Task: estimate the r2SCAN meta-GGA result for Zr2PdCu2 (I4/mmm, no. 139).
Answer: wavenumber of the lowest-lying optical phonon at the Brillouin zone centre (negative if imaginary) 82.74 cm-1

Task: estimate the DFT (PBEsol) result for Cu5Si (P-62m, no. 189).
Answer: E_f -0.09 eV atom⁻¹

Q: What does DFT (PBEsol) give for Ta4AlSi (I422, no. 97)?
A: The V/N is 16.3 Å3/atom.

Q: What does HSE06 hybrid DFT give for MgAg2Al2 (C2/m, no. 12) (biaxially strained by +1.2% in the (001) plane) (remark: without LO-TO splitting)?
A: The highest-frequency Γ mode without LO–TO splitting is 311 cm-1.

Task: estimate the TM result for Bi2Sb2S3Te3 (R-3m, no. 166) (remark: doubtful: it includes the strain energy of another functional's geometry).
Answer: E_f -0.28 eV atom⁻¹

Task: estimate the DFT (PBEsol) result for NaTlSe2 (P-6m2, no. 187).
Answer: V/N 27.9 Å3/atom

Q: What does DFT (PBEsol) give for Ti3AsN (P63/mmc, no. 194)?
A: The V/N is 13.4 Å3/atom.

Q: What does WC give for Cu2CdVS2Se2 (Fmm2, no. 42)?
A: The net spin moment is 0.12 μB per atom.

Q: What does HSE06 hybrid DFT give for AlB2-type VB2?
A: The electronic DOS in a window of about ±0.4 eV centered on the Fermi energy is 0.285 states/eV per atom.

Q: What does r2SCAN meta-GGA give for InGa3As3N (Pm) (+3.6% uniaxial strain along [001])?
A: The a is 6.300 Å, the unit-cell parameter b is 3.853 Å, the c-axis length is 6.949 Å, the ρ_calc is 5.540 g/cc, the average nearest-neighbor distance is 2.242 Å and the shortest N–neighbor distance in the first coordination shell is 1.973 Å.

Q: What does MACE-MPA-0+D3(BJ) (machine-learned potential) give for In3AlAs2Sb2 (P3m1, no. 156) (at a pressure of 2 GPa)?
A: The V/N is 28.8 Å3/atom.

Q: What does MACE-MPA-0 (machine-learned potential) give for SnCd2SSe2 (P3m1, no. 156)?
A: The V/N is 24.1 Å3/atom.

Q: What does PET-OMat-S (machine-learned potential) give for Y3Fe2In (P4/mmm)?
A: The wavenumber of the lowest-lying optical phonon at the Brillouin zone centre (negative if imaginary) is 50.69 cm-1.

Task: estimate the HISS result for ZnCdGa4O8 (C2/m).
Answer: Voigt–Reuss–Hill shear modulus 88.27 GPa, VRH Young's modulus 232.5 GPa, highest phonon frequency at q = 0 for the cell used in the calculation 745.2 cm-1, ΔE_mix vs. Imma ZnGa2O4 and Imma CdGa2O4 12.30 meV/atom, VRH Poisson's ratio 0.317 and longitudinal wave velocity of the polycrystalline aggregate 7.102 km s⁻¹

Task: estimate the DFT (PBEsol) result for MgS2 (Pnnm, no. 58).
Answer: direction-averaged n(0) 2.384

Q: What does HSEsol give for CuAu-ordered GaAlN2 (P-4m2, no. 115) (shear strain of +1.12% between the [100] and [001] directions)?
A: The theoretical direct band gap is 4.115 eV.

Task: estimate the DFT (PBEsol) result for Cu2GeSe2Te (Imm2, no. 44).
Answer: incompressibility 67 GPa

Task: estimate the DFT-LDA result for MgCN2 (I-4m2, no. 119).
Answer: V/N 13.4 Å3/atom

When CaO (Fm-3m) is measured, the band gap is 7.0 eV.
Q: What does DD-RSH-CAM give for rock-salt CaO?
A: The theoretical band gap Eg is 6.98 eV.

When TlPbI3 (Cmcm) is measured, the volume is 40.81 Å³/atom (diffraction).
Task: estimate the HISS result for TlPbI3 (R-3, no. 148).
Answer: V/N 47.3 Å3/atom

Task: estimate the HSE12s+SOC result for Ru7Rh (Fm-3m, no. 225).
Answer: theoretical band gap Eg 0.00 eV

Q: What does DFT (PBEsol) give for Cs3BO3 (P63/m) (remark: doubtful)?
A: The static k value is 5.8.

Task: estimate the DFT (PBEsol) result for Ta3Mo2Co (P4/mmm, no. 123) (remark: without LO-TO splitting).
Answer: highest-frequency Γ mode without LO–TO splitting 241 cm-1

Task: estimate the PET-OMAD-S (machine-learned potential) result for TiAlSi (Cmcm, no. 63).
Answer: incompressibility 117 GPa